Li$_2$BiNbO$_6$ (lithium bismuth niobium oxide) in Amm2, #38, under uniaxial strain of -1.5% in the [010] direction by B3LYP => theoretical lowest direct bandgap 2.132 eV
GaBP2 in P3m1 by GW (G0W0 from PBE) => theoretical lowest direct bandgap 1.705 eV
cubic caesium lead bromide in Pm$\bar{3}$m, #221, under uniaxial strain of +3% in the [110] direction by GW (G0W0 from PBE) => theoretical lowest direct bandgap 2.306 eV
HfPtS$_4$ (hafnium platinum sulfide) in P2/m, #10 by GW (G0W0 from PBE) (remark: doubtful: the step to a band edge, which was taken from another method's bands, may not hold here) => theoretical lowest direct bandgap 1.472 eV
HgCd$_3$S$_3$Se in P3m1, #156 by HSE06@PBE => theoretical lowest direct bandgap 0.860 eV
In2Al2AsSb3 in Pmm2, -0.8% biaxial strain in the (100) plane by HSE06 => theoretical lowest direct bandgap 1.079 eV
ZrSSe, sheet, +1% biaxial strain in its plane by HSE06@PBE => theoretical lowest direct bandgap 2.350 eV
WMoS4 in P-6m2, +1.2% uniaxial strain along [0001] by GFN1-xTB (tight binding) (remark: doubtful: it relaxed to a cell whose proportions differ from the given one's by over 8%) => theoretical lowest direct bandgap 1.090 eV [measured: unstrained WMoS4 (alloy, P63/mmc): smallest direct gap 1.85 eV (photoluminescence)]
CdZn$_5$S$_5$Se in P3m1, #156, (11$\bar{2}$0) biaxial strain, ε = -1% by HSE06@PBE => theoretical lowest direct bandgap 2.228 eV
Hf3N4 in Fd-3m by PBEsol => theoretical lowest direct bandgap 0.960 eV [measured: Hf3N4 (I-43d): band gap 1.8 eV (at an unstated temperature, by x-ray absorption and emission)]
Cu$_2$CN$_2$ in I4/mmm, #139, (100) biaxial strain, ε = -0.75% by PBEsol => theoretical lowest direct bandgap 1.294 eV
GaAlN$_2$ (gallium aluminum nitride) in P3m1, #156, (0001) biaxial strain, ε = +0.5% by HSE06 => theoretical lowest direct bandgap 4.093 eV
tetragonal barium metatitanate in P4mm, #99 by r²SCAN0 => theoretical lowest direct bandgap 4.869 eV [measured: smallest direct gap 3.13 eV (tetragonal, single crystal, 298 K, from k^2 extrapolation, optical absorption edge)]
lithium metagallate in P4$_1$2$_1$2, #92 by optB88-vdW => theoretical lowest direct bandgap 3.113 eV [measured: LiGaO2 (Pna21): optical gap 5.6 eV (at an unstated temperature, on a sample made by ion exchange)]
barium zinc oxide in P3$_1$21, #152 by revPBE+D3 => theoretical lowest direct bandgap 2.542 eV
ScIn$_2$N$_3$ (scandium indium nitride) in Cmc2$_1$, #36, [001] axis strained by +1%, remaining dimensions unchanged by LDA => theoretical lowest direct bandgap 1.658 eV
HfZrGe$_2$O$_8$ in C2/m, #12, under uniaxial strain of +1.5% in the [010] direction by PBE => theoretical lowest direct bandgap 1.338 eV
YLuSi2O7 in C2, -0.8% biaxial strain in the (001) plane by HSE06@PBE => theoretical lowest direct bandgap 6.600 eV
β-trisilicon tetranitride in P6$_3$/m, #176, [0001] axis strained by +2.25%, remaining dimensions unchanged by HSE06@PBE => theoretical lowest direct bandgap 5.626 eV [measured: unstrained Si3N4 (Fd-3m): band gap 5.05 eV]
LuYAl2O6 in R32 by HSE06@PBE => theoretical lowest direct bandgap 7.300 eV
H$_2$SeO$_4$ in P2$_1$2$_1$2$_1$, #19, under uniaxial strain of +0.5% in the [010] direction by HSE06@PBE => theoretical lowest direct bandgap 5.726 eV
Zn$_3$STe$_2$ in C222, #21, (001) biaxial strain, ε = +1.2% by PBEsol => theoretical lowest direct bandgap 1.057 eV
Mg$_2$GeSiO$_6$ in R3, #146 by PBEsol+U => theoretical lowest direct bandgap 4.388 eV
MgCd$_2$ZnTe$_4$ (magnesium cadmium zinc telluride) in Cm, #8 by PBEsol => theoretical lowest direct bandgap 1.035 eV
scandium orthotantalate in P2/c, #13, fixed YTaO$_4$ cell by LDA => theoretical lowest direct bandgap 3.477 eV
W$_4$Se$_7$Te in Cm, #8, (100) biaxial strain, ε = +1.2% by PBE+D3(BJ) => theoretical lowest direct bandgap 1.162 eV
HfZr$_3$O$_8$ (hafnium zirconium oxide) in P$\bar{4}$m2, #115, under uniaxial strain of -0.8% in the [001] direction by PBE => theoretical lowest direct bandgap 4.118 eV
ScGaN$_2$ (scandium gallium nitride) in P3m1, #156 by GW (G0W0 from PBE) => theoretical lowest direct bandgap 3.213 eV
silicon(IV) oxide in Ima2, #46, (001) biaxial strain, ε = -2.4% by PBEsol => theoretical lowest direct bandgap 5.949 eV [measured: unstrained SiO2 (P42/mnm): optical gap 8.75 eV (single crystal, 290 K, optical absorption threshold)]
wurtzite LaN in P63mc by HSE06 => theoretical lowest direct bandgap 2.424 eV
MgZnSi$_2$O$_6$ in R3, #146, [11$\bar{2}$0] axis strained by -3.6%, remaining dimensions unchanged by HSE06 => theoretical lowest direct bandgap 7.093 eV
scrutinyite-type tin(IV) oxide by PBEsol => theoretical lowest direct bandgap 1.260 eV [measured: SnO2 (Pbcn): band gap 3.74 eV (film, optical transmission)]